Task: estimate the TM result for InGaAsSb (space group P2$_1$/m, monoclinic) (at the lattice parameters of InGaPSb).
Answer: density of states within about 0.2 eV of the Fermi energy 0.369 states/eV per atom

Task: estimate the SOGGA result for TaWAu$_8$ (space group Cmmm, orthorhombic).
Answer: formation energy per atom 0.02 eV atom⁻¹

Task: estimate the PBEsol result for CoNi$_3$Pt$_2$ (space group P3m1, trigonal).
Answer: bulk modulus B 245 GPa

Task: estimate the HISS result for ordered Ge$_{0.1}$Sn$_{0.9}$ (space group R3m, rhombohedral).
Answer: density of states within about 0.2 eV of the Fermi energy 0.032 states/eV per atom

Q: What does PET-OMat-S (machine-learned potential) give for MoSiGe (space group P3212)?
A: The bulk modulus B is 175 GPa.

Task: estimate the HSE06 result for CdZn$_3$S$_3$Te (space group P3m1, trigonal) (uniaxial [1$\bar{1}$00] strain of +1.5%, laterally clamped).
Answer: theoretical bandgap energy 1.10 eV

Task: estimate the r2SCAN+D3(BJ)-ATM result for YLuGa$_2$Te$_6$ (space group Cm, monoclinic).
Answer: average volume per atom 33.7 Å³/atom

Task: estimate the r2SCANh result for Cs2HgSe (space group Fm-3m).
Answer: theoretical bandgap energy 2.48 eV

Task: estimate the TM result for MgLaZn2Cd (space group I-4m2).
Answer: formation energy per atom -0.25 eV atom⁻¹

Q: What does SCAN give for K2Mg3PbP4 (space group C222) (remark: doubtful: it includes the strain energy of another functional's geometry)?
A: The formation energy per atom is -0.53 eV atom⁻¹.

Task: estimate the LDA result for Ca2Cu (space group I4/mmm) (remark: doubtful).
Answer: density of states within about 0.2 eV of the Fermi energy 0.840 states/eV per atom

Task: estimate the optB88-vdW result for Ca3AuN (space group Pm-3m, #221) (uniaxial strain ε = +2.4% along [001]).
Answer: average volume per atom 22.3 Å³/atom
In experiments on unstrained Ca3AuN (Pm-3m), the volume is 22.42 Å³/atom (diffraction).

Task: estimate the HSE06 result for Ta$_3$Ru (space group Fm$\bar{3}$m, cubic).
Answer: density of states within about 0.2 eV of the Fermi energy 0.520 states/eV per atom and mean Fermi speed 5.377 10⁵ m/s

Task: estimate the LDA result for Li2HfN2 (space group P-3m1).
Answer: average volume per atom 9.6 Å³/atom

Q: What does r2SCAN give for MgCdZnS$_3$ (space group P1, triclinic)?
A: The bulk modulus B is 65 GPa.

Q: What does PET-MAD-S 1.6 (machine-learned potential) give for Ta$_5$W$_4$ (space group P$\bar{3}$m1, trigonal)?
A: The formation energy per atom is -0.08 eV atom⁻¹.